First-principles data

formula  symmetry  system  method  remark  result  expt.
Sr2MgAl7  P-4m2  Ge substituting for Al (site 3 of 5), 1 in 28  DFT-PBEsol  -  density of states within about 0.4 eV of the Fermi level 0.284 states/eV per atom  -
GaAl2P2As  Cm  neutral P vacancy (next to 2 Al and 2 Ga), 36-atom cell, from the pure elements  SevenNet-l3i5 (machine-learned potential)  -  formation energy 3.38 eV  -
Ba6Ge2O  P2_1/c, no. 14  Cl(O), substitution level 1/4  DFT-HSE06  -  net spin moment of the cell 1 μB; largest spin moment on one atom 0.041 μB  -
H6AlO4I  C2/c, no. 15  Se(I), substitution level 1/4  DFT-PBEsol  -  net spin moment of the cell 1 μB; largest spin moment on one atom 0.498 μB  -
PdFeTe2(10-10)  P-3m1, no. 164  slab thickness = 10.3 Å  DFT-PBEsol  -  density of states within about 0.2 eV of the Fermi level 1.100 states/eV per atom; spin polarisation near the Fermi level -42.97 %; largest spin moment on one atom 2.035 μB  -
LaAuAs(11-20)  P6_3/mmc, no. 194  slab thickness = 4.4 Å  DFT-r2SCAN  -  density of states within about 0.2 eV of the Fermi level 0.474 states/eV per atom  -
ordered HfS1.5Se0.5  Pm, no. 6  freestanding sheet, 1-layer  rVV10  -  ionization energy 6.14 eV  -
RhSn2  Fm-3m  (111) surface, 10.9 Å film  DFT-HSE06  doubtful: it includes the strain energy of another functional's geometry  surface energy 0.86 J/m2  -
InGaAl5P7  R3m, no. 160  Vac(P)^0 (site 4 of 7), 42 atoms/cell  EV93  -  largest spin moment on one atom 0.064 μB  -
C15 ScIr2  -  Y(Sc), substitution level 1/8  MS2  -  density of states within about 0.4 eV of the Fermi level 0.786 states/eV per atom  -
wurtzite-derived magnesium germanium nitride  -  -  DFT-HSE06  -  calculated widest gap near the Fermi level 4.173 eV; calculated gap between filled and empty levels 4.173 eV  MgGeN2 (Pna21): band gap = 4.28 eV (film, optical transmittance)
MnAu7  I4/mmm, no. 139  Mn(i)^0, 32 atoms/cell  DFT-r2SCAN  -  density of states within about 0.4 eV of the Fermi level 0.316 states/eV per atom; spin polarisation near the Fermi level -2.53 %; net spin moment of the cell 4.17 μB; largest spin moment on one atom 4.208 μB  -